Computed values

- MnFePtCo in P4mm, #99: TPSS atomic volume 13 Å³ per atom
- RbLuV2O7 in P4/mmm, #123: PBE+U formation enthalpy -2.7 eV atom⁻¹
- ordered Hf0.25Zr0.5Ti0.25Si in Pm, #6: GGA-PBEsol formation enthalpy -0.9 eV atom⁻¹
- cubic ZnS, +1% [111] uniaxial strain: GGA-PBEsol (remark: without LO-TO splitting) maximum zone-center phonon frequency (no LO-TO splitting) 279 cm^-1 [measured: unstrained ZnS (F-43m): highest zone-centre phonon = 277 cm⁻¹ (Raman scattering at room temperature)]
- BaI2 in Fm-3m, #225: GW (G₀W₀@PBE) calculated direct band gap 5.463 eV
- Cu3Fe in Fm-3m, #225: MACE-MPA-0 (machine-learned potential) lowest q = 0 optical phonon frequency ν_opt (minus sign if imaginary) 155.4 cm^-1
- TaVO5 in P2/m, #10: PBEsol+U (remark: doubtful: the gap is so narrow that the bands may be inverted) effective mass of electrons 0.79 m0
- MnFe2CoNi8 in Pmm2, #25, +1.6% (010) biaxial strain: GGA-PBE atomic volume 11 Å³ per atom
- ScAlO3 in Cm, #8, using the ScGaO3 cell parameters: GGA-PBEsol calculated direct band gap 3.017 eV
- PtNiGe2 in Pmc21, #26, -3% [001] uniaxial strain: r2SCAN meta-GGA calculated band-gap energy 0.0 eV
- Y2HfTiO7 in Cm, #8, +0.5% (100) biaxial strain: GGA-PBEsol maximum first-shell Hf–neighbour separation r_max 1.995 Å, out-of-plane strain ε⊥ for the (100) orientation -0.497 %
- AlCl3, two-dimensional structure, -2% in-plane biaxial strain: r2SCAN meta-GGA calculated band-gap energy 6.3 eV
- CuZn2O3 in P3m1: MACE-MPA-0 (machine-learned potential) isotropic shear modulus μ (Hill approximation) 28.64 GPa, isotropic Young's modulus in the Voigt–Reuss–Hill (VRH) scheme 79.74 GPa, C11 182.1 GPa, C12 106.6 GPa, C13 85.63 GPa, C33 188.7 GPa
- Fe6ZnGa in P2/m, #10: MACE-MPA-0 (machine-learned potential) isotropic shear modulus μ (Hill approximation) 61.27 GPa, isotropic Young's modulus in the Voigt–Reuss–Hill (VRH) scheme 162.2 GPa, VRH Poisson's ratio 0.324, longitudinal wave velocity of the polycrystalline aggregate 5.479 km/s, S-wave velocity of the polycrystalline material 2.796 km/s, Debye temperature derived from elastic moduli 402.4 K
- GdAu3In3 in Pmmn, #59: PBE+U formation enthalpy -0.4 eV atom⁻¹
- Ti6CN5 in P2/m, #10: GFN1-xTB (tight binding) incompressibility 241 GPa